According to HSE06 hybrid DFT, AuHf3N in #221 has a theoretical band gap of 0.00 eV.
At the r2SCAN meta-GGA level, a He_{i} center in Al5Co in #140 shows a binding energy of one added He atom of -2.21 eV, a volume that one added He atom takes up of 7.3 Å³ and a change of the cell's net moment with one He atom added of 0.00 μB.
According to DD-r2SCANH with spin-orbit coupling, CZSiS in #7 has a theoretical band gap of 3.25 eV. Measurements on Cu2ZnSiS4 (α, orthorhombic) find a band gap of 3.04 eV.
According to r2SCAN+rVV10, the (20-1) face of Cr3TlS5 in #12 (remark: about 0.5 eV more on a face of like energy) has a semilocal electron affinity of 4.05 eV and a semilocal ionisation energy of 4.82 eV.
According to r2SCAN meta-GGA, Sn2Ga3Fe5 in #63 has an energy of formation of 0.03 eV per atom.
According to the study of adsorption in HSE06+D4 (starting from r2SCAN's structures), the (010) face of Cu2AgPS4 in #31 (remark: at this coverage) has an adsorption energy of H by HSE06+D4 of 1.19 eV.
At the r2SCAN meta-GGA level, BaLi2P2 in #139 shows a volume of 20.0 Å³ per atom.
At the HSE06 hybrid DFT level, In7AlP8 in F-43m shows a theoretical band gap of 1.66 eV.
According to r2SCAN+U, zinc-blende cobalt monoxide in #216 has a density of 5.25 g/cm³ and an energy above competing phases of -69 meV/atom. Experiment gives CoO (rocksalt, Fm-3m) a density of 6.5 g/cm³.
According to r2SCAN+U, MnAl7W8O32 in Cm has a shear modulus of 118 GPa and a Young's modulus of 299 GPa.
At the r2SCAN meta-GGA level, Ga3Co8Mn4Ge in #166 shows a volume of 11.4 Å³ per atom.
According to r2SCAN meta-GGA, the (11-22) face of 10H-zinc(II) sulfide has a surface energy of 0.70 J/m².
At the r2SCAN meta-GGA level, B2 PdSc shows a density of 7.03 g/cm³, a cohesive energy of 4.97 eV/atom and a states at Fermi level of 0.597 per eV per atom.
At the r2SCAN+rVV10 level, the (110) face of Ru2HfSc in #225 shows a work function of 4.30 eV.
At the r2SCAN meta-GGA level, CoNi2AlSi5 in C2/c shows a net moment of 0.00 μB per atom.
According to r2SCAN meta-GGA, Rh4Mn in #87 has a density of 11.29 g/cm³, an energy above competing phases of 13 meV/atom, a cohesive energy of 5.17 eV/atom and a states at Fermi level of 1.15 per eV per atom.
At the the RPA on formation and cohesion (on r2SCAN's orbitals) level, Ca2Bi in I4/mmm shows a formation energy by the RPA of -0.87 eV per atom and a cohesive energy by the RPA of 2.75 eV per atom.
According to r2SCAN meta-GGA, the (112) face of RhRuCe in #74 has a surface energy of 1.43 J/m².
At the HSE06 hybrid DFT level, LTT CoLa2O4 shows a theoretical least direct gap of 2.92 eV.
At the r2SCAN meta-GGA level, the (110) face of inverse Heusler CoMn2Si shows an adsorption energy of O by r2SCAN of -1.23 eV, an adsorption energy of C by r2SCAN of 2.00 eV and an adsorption energy of C less that of O by r2SCAN of 3.228 eV.
According to r2SCAN, against HSE06's band edges, As on O's site in Ba3Te2O9 in P63/mmc has a peak of the defect's emission of 1.70 eV and a defect's classical barrier to capture of 0.69 eV.
At the HSE06 hybrid DFT level, alpha-bismuth orthoniobate shows a theoretical least direct gap of 4.53 eV, a theoretical band gap with spin-orbit coupling of 4.17 eV, a density of 7.24 g/cm³ and an energy above competing phases of -37 meV/atom. When it is measured, the band gap is 3.08 eV (powder, diffuse reflectance). When BiNbO4 (phase not stated) is measured, the density is 7.297 g/cm³ (from XRD lattice parameters). When BiNbO4 (P-1) is measured, the optical gap is 3.36 eV (at an unstated temperature, by diffuse reflectance, on a polycrystal).
According to r2SCAN, harmonic, Sr8Ca15ZnSb16 in Cm has a lowest optical phonon at Γ (negative if imaginary) by r2SCAN of 40 cm⁻¹, a highest phonon at Γ without the LO shift by r2SCAN of 219 cm⁻¹, a most imaginary phonon (negative, or 0 if there is none) by r2SCAN of 0 cm⁻¹, a top of the phonon spectrum by r2SCAN of 221 cm⁻¹, a mean phonon frequency by r2SCAN of 120 cm⁻¹ and a ratio of the lowest phonon gap's upper edge to its lower (1 if there is no gap) by r2SCAN of 1.
According to r2SCAN meta-GGA, the (100) face of CoUAs2 in #129 (remark: perhaps lowered by a distortion) has a surface energy of 1.33 J/m².